Simulation summary

crystal & symmetry & functional & remark & formation energy from the elements [eV/atom] & lab value \\
\hline
Bi$_{2}$S$_{2}$Te & I4/mmm, #139 & LDA & - & -0.21 & - \\
SrLaAgIn & F$\bar{4}$3m, #216 & r2SCAN & - & -0.43 & - \\
Cd2SiO4 & C2/m & r2SCAN & - & -1.78 & - \\
Rh4IrAl5 & P4/mmm & r2SCAN & - & -1.15 & - \\
NbPt$_{2}$ & I4/mmm, #139 & r2SCAN+SOC & - & -0.72 & - \\
HfNb$_{3}$PdIn & P1, #1 & rMS-RPBEl & doubtful: it includes the strain energy of another functional's geometry & -0.21 & - \\
YAu$_{2}$Al & Fm$\bar{3}$m, #225 & RPA@r2SCAN & - & -0.74 & - \\
CaPtCu$_{2}$ & R3m, #160 & PET-OMat-S (machine-learned potential) & - & -0.37 & - \\
NiCuAl$_{2}$ & R3m, #160 & HSE06 & - & -0.31 & - \\
BaSrIn$_{2}$N$_{2}$ & Imma, #74 & SCAN+rVV10 & - & -0.61 & - \\
Ti2GaSb3 & P-4m2 & HSE06 & doubtful: it includes the strain energy of another functional's geometry & -0.44 & - \\
Zr3IrNi2Zn3 & P-62m & MACE-MPA-0 (machine-learned potential) & - & -0.48 & - \\
AlB2-type ScB$_{2}$ & P6/mmm, #191 & vdW-DF2 & - & -0.75 & formation enthalpy -307 kJ/mol (298 K, solute-solvent drop calorimetry) \\
CaCu$_{2}$P$_{2}$ & P$\bar{3}$m1, #164 & PBEsol & - & -0.52 & - \\
Ti3S5Se & R3 & r2SCAN+D3(BJ) & - & -1.54 & - \\
Zr$_{2}$SnC MAX phase & - & PBEsol & - & -0.90 & - \\
LaCu$_{4}$Ga & Cmmm, #65 & LDA & - & -0.26 & - \\
BeZnO$_{2}$ & I$\bar{4}$2d, #122 & PBEsol+D3(BJ) & doubtful: it includes the strain energy of another functional's geometry & -2.09 & - \\
In$_{7}$AlAs$_{8}$ & F$\bar{4}$3m, #216 & LDA & - & -0.23 & - \\
SnGe$_{2}$Si$_{5}$ & R3m, #160 & SevenNet-l3i5 (machine-learned potential) & - & 0.09 & - \\
Zr4MoPd & P4/mmm & vdW-DF3-opt1 & doubtful: it includes the strain energy of another functional's geometry & -0.25 & - \\
Pd2Si & I4/mmm & r2SCAN & - & -0.50 & Pd2Si (P-62m): formation enthalpy -240 kJ/mol (298 K) \\
CsAuF$_{6}$ & R$\bar{3}$, #148 & r2SCAN & - & -1.72 & - \\
LiCu$_{2}$BiS$_{4}$ & I$\bar{4}$2m, #121 & WC & - & -0.40 & - \\